As measured, OsAs2 (Pnnm) has a = 5.406, b = 6.175, c = 2.994 Å (298 K, diffraction, on the paper's own axes) and a density of 11.19 g/cm³ (marcasite, from X-ray cell). r²SCAN gives omeiite (OsAs2) (Pnnm) a lattice parameter along the a axis of 5.423 angstrom, a b of 6.211 angstrom, a unit-cell parameter c of 3.042 angstrom, a density of 11.02 g/cm3 and an average distance from each atom to its closest neighbor of 2.456 angstrom. r2SCAN+D3(BJ)-ATM predicts that CaTeO4 (#13) has a theoretical band gap of 2.74 eV. GGA-PBEsol gives Ga2AlPN2 (Imm2) a ΔHf of -0.49 eV/atom. HSEsol predicts that HfRuRhGa (F-43m) (+4.5% biaxial strain in the (001) plane) has a lowest q = 0 optical phonon frequency ν_opt (minus sign if imaginary) of 147.9 cm^-1. LDA predicts that BiSbAlS4Br (#8) has a theoretical band gap of 1.45 eV. r²SCAN predicts that TlAuI2 (#12) (+1% [001] uniaxial strain, lateral dimensions fixed) has a lowest q = 0 optical phonon frequency ν_opt (minus sign if imaginary) of 26.51 cm^-1, an average high-frequency dielectric constant of 5.002 and a directionally averaged long-wavelength refractive index of 2.237. r²SCAN predicts that Li2CdSnBr6 (R3) has a bulk modulus of 26 GPa. r²SCAN gives Ag6Ga (#12) a theoretical band gap of 0.00 eV. In experiments on Li2SrGeS4 (I-42m), the band gap is 3.75 eV (tetragonal). DD-r2SCANH gives Li2SrGeS4 (#121) a theoretical smallest valence-to-conduction band gap at the same k-point of 3.934 eV. WC gives Cd2HgSnS4 (#25) a theoretical smallest valence-to-conduction band gap at the same k-point of 1.222 eV. BEEF-vdW predicts that SrAg2SiSTe3 (#8) (cell parameters taken from BaAg2SiSTe3) has a theoretical band gap of 0.63 eV. LDA predicts that Y2O2Te (#139) (pressure: 2.5 GPa) has an atomic volume of 17.5 Å³ per atom.